{"compound": "K2Na2TeS", "space_group": "P4mm", "method": "r2SCAN+rVV10 shifted to the HSE06 gap", "refractive index at 589 nm (across c)": 2.05, "refractive index at 589 nm (along c)": 2.09}
{"compound": "CsYbI3 (cesium ytterbium iodide)", "space_group": "Pnma", "method": "r2SCAN+rVV10 shifted to the HSE06 gap", "refractive index at 589 nm (along a)": 1.88, "refractive index at 589 nm (along b)": 1.89, "refractive index at 589 nm (along c)": 1.88}
{"compound": "CsNiCl3", "space_group": "P63/mmc", "experimental value": "refractive index = 1.711 (at 589 nm, in the basal plane, grain immersion in white light), refractive index = 1.812 (at 589 nm, along c, grain immersion in white light)", "method": "r2SCAN+U+rVV10 shifted to the HSE06 gap", "refractive index at 589 nm (across c)": 1.80, "refractive index at 589 nm (along c)": 1.83}
{"compound": "Rb2La2IrO7", "space_group": "R-3c", "method": "r2SCAN shifted to the HSE06 gap", "refractive index at 589 nm (across c)": 2.52, "refractive index at 589 nm (along c)": 2.34}
{"compound": "BiAlCrO6 (bismuth aluminum chromium oxide)", "space_group": "P42nm", "method": "r2SCAN shifted to the HSE06 gap", "refractive index at 589 nm (across c)": 2.65, "refractive index at 589 nm (along c)": 2.78}
{"compound": "Li2CaNbF8 (lithium calcium niobium fluoride)", "space_group": "I-4", "method": "r2SCAN shifted to the HSE06 gap", "refractive index at 589 nm (across c)": 1.53, "refractive index at 589 nm (along c)": 1.55}
{"compound": "molybdenum dinitride", "space_group": "P63/mmc", "method": "r2SCAN shifted to the HSE06 gap", "refractive index at 589 nm (across c)": 4.99, "refractive index at 589 nm (along c)": 4.02}
{"compound": "C12H12CrO6", "space_group": "R3c", "method": "r2SCAN+rVV10 shifted to the HSE06 gap", "refractive index at 589 nm (across c)": 1.90, "refractive index at 589 nm (along c)": 1.86}
{"compound": "Lu2Mo4O15", "space_group": "P21/c", "method": "r2SCAN shifted to the HSE06 gap", "refractive index at 589 nm (at 45° from c)": 2.01, "refractive index at 589 nm (along b)": 2.08, "refractive index at 589 nm (at 30° from a)": 2.08}
{"compound": "MnPdRuO6 (manganese palladium ruthenium oxide)", "space_group": "C2/c", "method": "r2SCAN+U shifted to the HSE06 gap", "refractive index at 589 nm (at 24° from c)": 3.49, "refractive index at 589 nm (along b)": 3.91, "refractive index at 589 nm (at 28° from a)": 3.90}
{"compound": "C12H11IO", "space_group": "P-1", "method": "r2SCAN+rVV10 shifted to the HSE06 gap", "refractive index at 589 nm (nearly perpendicular to the ac plane)": 1.77, "refractive index at 589 nm (at 37° from c)": 1.83, "refractive index at 589 nm (at 36° from a)": 1.92}
{"compound": "InVF4 (indium vanadium fluoride)", "space_group": "C2/c", "method": "r2SCAN+U shifted to the HSE06 gap", "refractive index at 589 nm (at 3° from a)": 1.88, "refractive index at 589 nm (along b)": 1.92, "refractive index at 589 nm (nearly perpendicular to the ab plane)": 2.14}
{"compound": "KNaTlF5 (potassium sodium thallium fluoride)", "space_group": "C2/c", "method": "r2SCAN shifted to the HSE06 gap", "refractive index at 589 nm (at 5° from c)": 1.44, "refractive index at 589 nm (along b)": 1.46, "refractive index at 589 nm (nearly perpendicular to the bc plane)": 1.47}
{"compound": "C5H4N4O", "space_group": "P21/c", "method": "r2SCAN+rVV10 shifted to the HSE06 gap", "refractive index at 589 nm (at 17° from a)": 1.62, "refractive index at 589 nm (along b)": 1.96, "refractive index at 589 nm (at 22° from c)": 2.16}
{"compound": "HfZrS4 (hafnium zirconium sulfide)", "space_group": "C2/m", "method": "r2SCAN+rVV10 shifted to the HSE06 gap", "refractive index at 589 nm (perpendicular to the bc plane)": 2.77, "refractive index at 589 nm (along b)": 3.39, "refractive index at 589 nm (along c)": 3.40}
{"compound": "LiYb(CO3)2", "space_group": "C2/c", "method": "r2SCAN shifted to the HSE06 gap", "refractive index at 589 nm (at 3° from c)": 1.64, "refractive index at 589 nm (along b)": 1.81, "refractive index at 589 nm (nearly perpendicular to the bc plane)": 1.89}
{"compound": "Magnéli phase Ti9O17", "method": "r2SCAN+U shifted to the HSE06 gap", "refractive index at 589 nm (at 56° from a)": 1.76, "refractive index at 589 nm (at 35° from c)": 2.28, "refractive index at 589 nm (at 22° from b)": 2.35}
{"compound": "NaCo2(SeO4)2(OH)·H2O", "space_group": "Cm", "method": "r2SCAN+U shifted to the HSE06 gap", "refractive index at 589 nm (at 27° from c)": 1.76, "refractive index at 589 nm (along b)": 1.77, "refractive index at 589 nm (at 52° from a)": 1.82}
{"compound": "Fr2ICl", "space_group": "R-3m", "method": "r2SCAN shifted to the HSE06 gap + spin-orbit coupling", "refractive index at 589 nm (across c)": 1.72, "refractive index at 589 nm (along c)": 1.73}
{"compound": "CaTi4O8 (calcium titanium oxide)", "space_group": "C2/m", "method": "r2SCAN+U shifted to the HSE06 gap", "refractive index at 589 nm (at 22° from a)": 2.18, "refractive index at 589 nm (at 53° from c)": 1.95, "refractive index at 589 nm (along b)": 2.40}
{"compound": "C4H4N4O2", "space_group": "Pccn", "method": "r2SCAN+rVV10 shifted to the HSE06 gap", "refractive index at 589 nm (along a)": 1.68, "refractive index at 589 nm (along b)": 1.76, "refractive index at 589 nm (along c)": 2.42}
{"compound": "CuSb3(PO4)6", "space_group": "R3", "method": "r2SCAN shifted to the HSE06 gap", "refractive index at 589 nm (across c)": 1.80, "refractive index at 589 nm (along c)": 1.79}
{"compound": "AgCuFeO4 (silver copper iron oxide)", "space_group": "C2/m", "method": "r2SCAN+U shifted to the HSE06 gap", "refractive index at 589 nm (at 6° from a)": 2.03, "refractive index at 589 nm (along b)": 3.24, "refractive index at 589 nm (nearly perpendicular to the ab plane)": 3.16}
{"compound": "TlRhBr6 (thallium rhodium bromide)", "space_group": "C2/m", "method": "r2SCAN+rVV10 shifted to the HSE06 gap", "refractive index at 589 nm (nearly perpendicular to the bc plane)": 2.47, "refractive index at 589 nm (along b)": 2.74, "refractive index at 589 nm (at 6° from c)": 3.19}